DFT results

r²SCAN predicts that the (001) surface of LiCoAs (P4/nmm) (6.1 Å film) has a surface energy σ of 0.43 J/m2. PW91 predicts that the (001) surface of TiGeSi (C2/c) (8.7 Å film) (remark: doubtful: it includes the strain energy of another functional's geometry) has a surface energy σ of 1.66 J/m2. optB88-vdW gives Nb6SiC2N3 (Amm2) a calculated bandgap energy of 0.00 eV. HSE06@PBE gives a (010) slab of MgGeAs2 (magnesium germanium arsenide) (Pna2_1) (12.6 Å film) an ionization potential of 5.58 eV. GGA-PBE predicts that AlInMgN4Ti (P3m1) has a hole effective mass (harmonic mean over directions) of 0.571 mₑ and a MgIn2TiN4–MgAl2TiN4 mixing energy (P-6m2 endmembers as reference) of 24.05 meV/atom. r²SCAN predicts that AlAs2Ga2Sb(11-20) (P3m1) (4.1 Å film) has an EA of 3.64 eV. PBE0@PBE predicts that Al4As2PSb(11-20) (P3m1) (4.1 Å film) has an ionization potential of 6.34 eV. GGA-PBEsol gives MoNb(100) (P2/m) (9.3 Å film) a surface energy σ of 3.07 J/m2. PBE+D3(BJ) gives a (010) slab of Si2N2O (disilicon dinitride oxide) (Cmc2_1) (11.0 Å film) (remark: doubtful: it includes the strain energy of another functional's geometry) a surface energy σ of 2.28 J/m2. LAK gives SiSn (Cm) a density of states within about 0.4 eV of the Fermi energy of 0.104 states/eV per atom. GGA-PBEsol gives the point defect V_{Sb}[0] (site 2 of 6) in AlGa2Sb3 (P3m1) (36-atom cell, from the pure elements) a formation enthalpy of 2.73 eV. PET-MAD-S 1.6 (machine-learned potential) predicts that Sn2Si2Ge3C (Cm) has a mean atomic volume of 21.5 A^3/atom. r²SCAN predicts that C4GeSi3Sn2 (P3m1) (remark: doubtful: it includes the strain energy of another functional's geometry) has a formation energy of 0.44 eV atom⁻¹. GGA-PBE predicts that the point defect Bi_{Cd} in defect chalcopyrite cadmium gallium selenide (1 in 5) has an a of 6.026 angstrom, a length of lattice vector c of 10.73 angstrom, a doped-site bond distance d_avg, averaged over the 4 nearest neighbours of 2.885 angstrom and an atomic volume change ΔΩ/Ω_0 of 3.062 %. LDA predicts that SbScSe2Te (R3m) has a hole effective mass (harmonic mean over directions) of 0.434 mₑ. GGA-PBE gives rock-salt GaN (Fm-3m) (remark: doubtful: it includes the strain energy of another functional's geometry) a formation energy of 0.01 eV atom⁻¹. In the lab, GaN (P63mc) shows a formation enthalpy of -37.7 kcal/mol, or -0.817 eV/atom (standard heat of formation extracted from N2 equilibrium pressure curve, equilibrium N2 pressure). PET-OMat-S (machine-learned potential) predicts that wurtzite boron nitride(10-10) (6.6 Å film) has a surface energy σ of -0.59 J/m2. PBE+D3(BJ) predicts that Sn substituting for Ga (site 1 of 6) in In2Ga6Te3Se5 (P3m1) (5.56% Sn) (remark: doubtful) has a net spin magnetization integrated over the cell of 0.332 μ_B and a largest single-site spin moment (m_max) of 0.039 μ_B. PET-MAD-S 1.6 (machine-learned potential) predicts that Ge2LiN3(110) (Cmc2_1) (14.3 Å film) has a surface energy σ of 1.50 J/m2. GGA-PBE predicts that BCFe(10-10) (P6_3mc) (4.7 Å film) has a density of states within about 0.2 eV of the Fermi energy of 0.507 states/eV per atom, a spin polarisation in the vicinity of the Fermi level of -32.55 % and a largest single-site spin moment (m_max) of 2.514 μ_B. PBE+D3(BJ) gives a sheet of Ta4MoS10 (Cm) (1 layer) an average nearest-neighbor distance of 2.449 angstrom, a vertical distance between the top and bottom atoms of 3.165 angstrom, an a of 3.280 angstrom and a b-axis length of 28.48 angstrom. r²SCAN gives MgO (magnesia) (Fm-3m) (remark: doubtful) an a of 4.204 angstrom and an average nearest-neighbor distance of 2.102 angstrom. In experiments on MgO (Fm-3m), a = 4.212 Å (rocksalt, quoted experiment). GGA-PBEsol gives PdSbSe(001) (P2_13) (12.6 Å film) a calculated bandgap energy of 0.00 eV. Measurements on bulk PdSbSe (phase not stated) find a band gap of 0 eV (a metal, no gap). GGA-PBE predicts that MgO4Zn3 (P-4m2) has an a of 3.278 angstrom and a length of lattice vector c of 9.178 angstrom. HSE gives SSeSn (P-6m2) a calculated bandgap energy of 0.00 eV. In experiments on SSeSn (alloy, P-3m1), the band gap is 1.59 eV (nanostructure, diffuse reflectance). MACE-MPA-0 (machine-learned potential) predicts that a neutral Ge-on-Si antisite in Ge5Si (P63mc) (48-atom cell, Ge-rich) has a formation enthalpy of -0.03 eV. r²SCAN predicts that chromium gallium carbide MAX phase(10-10) (9.8 Å film) has a density of states within about 0.2 eV of the Fermi energy of 0.546 states/eV per atom, a spin polarisation in the vicinity of the Fermi level of 13.39 % and a largest single-site spin moment (m_max) of 2.278 μ_B. LDA gives a 2D sheet of Hf2S6Ti (C2/m) (2 layers) an EA of 5.85 eV. PBE+D3(BJ) predicts that a 2D sheet of 4H-tin(IV) sulfide (P6_3mc) (1 layer) has a cleavage energy of 0.32 J/m2. MEAM (force field) gives Co2Ni3 (Immm) a lowest q = 0 optical phonon frequency ν_opt (minus sign if imaginary) of 138.8 cm-1. WC gives a (111) slab of Cr (chromium metal) (Im-3m) (4.1 Å film) (remark: doubtful: it includes the strain energy of another functional's geometry) a surface energy σ of 3.66 J/m2. In the lab, Cr (Im-3m) shows a mean surface energy of 2.3 J/m² (at the melting point). r²SCAN gives GaIn3Se2Te2(100) (C2) (8.1 Å film) (remark: doubtful: the cells may differ in a second way, such as a distortion that only some of them made, so their differences needn't come from the stated change) a surface energy σ of 0.10 J/m2.